When hexagonal Y2Pd6Sb3 [P-62m] is calculated with r²SCAN, the volume is 20.6 Å³ per atom.
We ran DD-r²SCANH on a Ge dopant on a B site (site 2 of 2) in orthorhombic SrB4O7 [Pmn21] (1 in 16) (remark: doubtful) and found that its calculated widest gap near the Fermi level is 4.335 eV. Experimentally, undoped SrB4O7 (orthorhombic Pmn21) has an optical gap of 10.33 eV (optical absorption edge).
When a neutral Fe vacancy (site 1 of 2) in tavorite LiFeSO4F [P-1] (32-atom cell) is calculated with GGA-PBEsol (remark: doubtful: the moment doesn't fit the electron count, so bands are partly filled on this k-mesh), the net spin moment of the cell is 4.847 μB and the largest spin moment on one atom is 3.731 μB.
We ran OFR2 on Ta substituting for Zr (site 1 of 2) in Zr2WTi2C5 [R3m] (1 in 8) (remark: doubtful: it includes the strain energy of another functional's geometry) and found that its substitution energy is 0.12 eV.
When trigonal Ru2Rh [P3m1] is calculated with LDA, the density of states within about 0.4 eV of the Fermi level is 0.957 states/eV per atom.
When Sn8As6SeS [Immm] is calculated with LDA (remark: doubtful: it includes the strain energy of another functional's geometry), the formation energy is -0.12 eV per atom.
We ran WC on the (11-20) surface of LaScP2 [R-3m] (11.9 Å film) and found that its work function is 3.63 eV.
When hexagonal Ti5P3 [P63/mcm] is calculated with optPBE-vdW, the density of states within about 0.4 eV of the Fermi level is 0.871 states/eV per atom.
We ran r²SCAN on triclinic Hf3Ta3NbC7 [P1] and found that its density of states within about 0.4 eV of the Fermi level is 0.260 states/eV per atom.
When a neutral Pt vacancy (site 2 of 4) in tetragonal Sc2TiPt9 [P4/mmm] (24-atom cell) is calculated with LDA, the density of states within about 0.4 eV of the Fermi level is 0.503 states/eV per atom.
We ran r²SCAN on a Li dopant on a Si site in β-Si3N4 [P63/m] (1 in 18) and found that its net spin moment of the cell is 3 μB and its largest spin moment on one atom is 0.575 μB.
When a F dopant on an O site (5-fold site) in monoclinic Sr2CrNbO6 [C2/m] (1 in 18) is calculated with r²SCAN+rVV10 (remark: not the ground state), the calculated widest gap near the Fermi level is 1.399 eV and the calculated gap between filled and empty levels is 0.000 eV. Experimentally, undoped Sr2CrNbO6 (Fm-3m) has a band gap of 2.36 eV (diffuse reflectance).
We ran HSE06+D3(BJ) on a N dopant on a S site (site 3 of 4) in trigonal TiSn3S8 [P-3m1] (1 in 24) and found that its calculated widest gap near the Fermi level is 1.341 eV, its calculated gap between filled and empty levels is 1.341 eV, its net spin moment of the cell is 1 μB and its largest spin moment on one atom is 0.597 μB.
When trigonal Mg3Cu2Zn2P4 [P-3m1] is calculated with GGA-PBEsol, the density of states within about 0.4 eV of the Fermi level is 0.076 states/eV per atom.
When an ultrathin sheet of monoclinic PtPdSe4 [C2/m] (1 layer) is calculated with OFR2, the electron affinity is 4.76 eV.
We ran GGA-PBEsol on a (101)-oriented slab of Nb2Cu (about 8 Å thick, with Ag for the outermost Cu) and found that its mean distance to the nearest neighbour is 2.568 Å, its height between the outermost atoms is 6.635 Å and its distance from a replaced site to the nearest atom of the rest of the film is 2.649 Å.
When orthorhombic Mg2TiGeN4 [Pmn21] is calculated with HSE, the formation energy is -1.01 eV per atom.
When tetragonal Fe4CoSb4 [I4/m] is calculated with SOGGA, the density of states within about 0.4 eV of the Fermi level is 1.030 states/eV per atom, the spin polarisation near the Fermi level is -32.41 % and the largest spin moment on one atom is 1.882 μB.
We ran GGA-PBEsol on rhombohedral BaPdNiZn [R3m] and found that its lowest optical phonon at the zone centre (negative if imaginary) is 50.81 cm⁻¹.
We ran HISS on a tetragonal Ba2CuGe2O7(100) slab [P-421m] (4.2 Å film) and found that its largest spin moment on one atom is 0.751 μB.
We ran BLYP+D3 on monoclinic BaSeP2O8 [C2/m] and found that its volume is 14.2 Å³ per atom.
When cubic Ra2TlTaO6 [Fm-3m] is calculated with HSE, the calculated smallest direct gap is 3.932 eV.
When the (110) surface of Ti4NbRu5 [P4/mmm] (6.5 Å film) is calculated with r²SCAN+SOC, the work function is 4.59 eV.
We ran PBEsol+D3(BJ) on monoclinic Cd2ZnSeSTe [Cm] (remark: doubtful: it includes the strain energy of another functional's geometry) and found that its formation energy is -0.40 eV per atom.
When a Ga dopant on an In site in a sheet of InS (1 in 18) is calculated with r²SCAN+D3(BJ)-ATM (remark: doubtful: it includes the strain energy of another functional's geometry), the substitution energy is -0.05 eV.
We ran PBEsol+D3 on a sheet of SrO4Cl2 [Ccce] (2 layers) and found that its electron affinity is 2.52 eV.
When a S dopant on a P site (8-fold site) in orthorhombic Zr3Pd4P4 [Immm] (1 in 12) is calculated with r²SCAN, the substitution energy is 0.12 eV.
We ran MACE-MPA-0 (machine-learned potential) on Mg2ZnN2 [C2/m] (remark: doubtful: it relaxed to a cell whose proportions differ from the given one's by over 8%) and found that its bulk modulus is 83 GPa.
We ran PET-MAD-S 1.6 (machine-learned potential) on a Pb dopant on a Si site in Mn5Si3-type Y5Si3 (1 in 12) and found that its substitution energy is 0.32 eV.
We ran HISS on the (110) surface of Mg2Rh [Cmcm] (12.4 Å film) (remark: doubtful: it includes the strain energy of another functional's geometry) and found that its surface energy is 1.41 J/m².
When an orthorhombic In3Ga2As3Sb2(100) slab [Imm2] (8.6 Å film) is calculated with SOGGA, the calculated smallest direct gap is 0.576 eV.
When an ultrathin sheet of trigonal AlGeTe3 [P-31m] (2 layers) is calculated with r²SCAN, the calculated smallest direct gap is 1.635 eV.